Computed values

Mo2W2ZrHf in Imm2, at 6 GPa
functional: r2SCAN
average volume per atom: 17.8 Å³/atom

Mo3NbAs4 in Pm, -1% biaxial strain in the (001) plane
functional: PBEsol
average volume per atom: 16.1 Å³/atom

Sn2PbSi5 in Cmm2, -2% biaxial strain in the (001) plane
functional: r2SCAN
average volume per atom: 25.0 Å³/atom

ordered Sn0.5Ge0.5Te in P4/mmm, +2% biaxial strain in the (100) plane
functional: RPBE
average volume per atom: 31.8 Å³/atom

ordered AlP0.2As0.8 in I-4m2
functional: LAK
average volume per atom: 23.0 Å³/atom

Gd2MgGe2 in P4/mbm, +0.5% biaxial strain in the (100) plane
functional: SevenNet-0 (machine-learned potential)
average volume per atom: 23.3 Å³/atom
measured: unstrained Gd2MgGe2 (P4/mbm): volume = 22.77 Å³/atom (diffraction)

ordered Zr0.75Ti0.25O2 in Amm2, -1% uniaxial strain along [100]
functional: SevenNet-l3i5 (machine-learned potential)
average volume per atom: 11.4 Å³/atom

ordered W0.375Mo0.625N in P-6m2, -2.25% biaxial strain in the (0001) plane
functional: r2SCAN
average volume per atom: 9.8 Å³/atom

NiPdPtFe in P2/m, +4.5% uniaxial strain along [100]
functional: EAM (force field)
average volume per atom: 13.0 Å³/atom

indium monosulfide in C2/m, +2% biaxial strain in the (010) plane
functional: PBE+D3(BJ)
average volume per atom: 23.6 Å³/atom
measured: unstrained InS (Pnnm): volume = 23.29 Å³/atom (diffraction)

A15 GaMo3
functional: PBE
average volume per atom: 15.3 Å³/atom
measured: volume = 15.06 Å³/atom (30 K, diffraction)

Li8PbO6 in R-3
functional: PET-MAD-S 1.6+D3(BJ) (machine-learned potential)
average volume per atom: 9.0 Å³/atom
measured: volume = 9.24 Å³/atom (diffraction)

ordered AlP0.5As0.5 in R3m, +2.4% biaxial strain in the (0001) plane
functional: GFN1-xTB (tight binding)
average volume per atom: 22.2 Å³/atom

PNbO4 in Cmmm
functional: SevenNet-0 (machine-learned potential)
average volume per atom: 9.7 Å³/atom

Ni2PtFe in R-3m, -0.5% uniaxial strain along [0001]
functional: SevenNet-l3i5 (machine-learned potential)
average volume per atom: 12.5 Å³/atom

P2TeO8 in Pnnm, started as P21/c
functional: MACE-MPA-0+D3(BJ) (machine-learned potential)
average volume per atom: 12.3 Å³/atom

Si3CGe2 in Cm, +2% biaxial strain in the (010) plane
functional: PBEsol
average volume per atom: 17.5 Å³/atom

Ru3CoTiSi10 in R3m
functional: PBE
average volume per atom: 15.0 Å³/atom

PbSrAsI in Pmm2
functional: PBE+D3
average volume per atom: 46.3 Å³/atom

B2NSb in P-6m2
functional: r2SCAN+rVV10
average volume per atom: 15.6 Å³/atom

Bi4P in I4/mmm
functional: PET-OMAD-S (machine-learned potential)
remark: doubtful: it relaxed to a cell whose proportions differ from the given one's by over 8%
average volume per atom: 26.8 Å³/atom

NbTaCN in Pm
functional: PBEsol
average volume per atom: 11.0 Å³/atom

Rb2PtSi2 in P-3m1
functional: r2SCAN
average volume per atom: 40.8 Å³/atom

NaScSe2 in R-3m
functional: MACE-MPA-0 (machine-learned potential)
average volume per atom: 23.5 Å³/atom

Ga2In2SeTe3 in Pmm2
functional: MACE-MPA-0 (machine-learned potential)
average volume per atom: 27.4 Å³/atom

PbSi6C7 in I-4m2
functional: GFN1-xTB (tight binding)
average volume per atom: 12.0 Å³/atom

In5CdLi6 in P3m1, -2.4% biaxial strain in the (0001) plane
functional: PBEsol
average volume per atom: 18.1 Å³/atom

ordered Ge0.125Si0.875 in R3
functional: PET-MAD-S 1.6 (machine-learned potential)
average volume per atom: 18.6 Å³/atom

Al2InP3 in P3m1
functional: PBE
average volume per atom: 22.6 Å³/atom

WMo2N3 in P-6m2
functional: PBEsol
average volume per atom: 10.0 Å³/atom

NbHf3O8 in Amm2, +2.25% biaxial strain in the (001) plane
functional: PBE
average volume per atom: 11.7 Å³/atom

Al5P2As3 in I-4m2, -1% uniaxial strain along [100]
functional: MACE-MPA-0 (machine-learned potential)
average volume per atom: 22.1 Å³/atom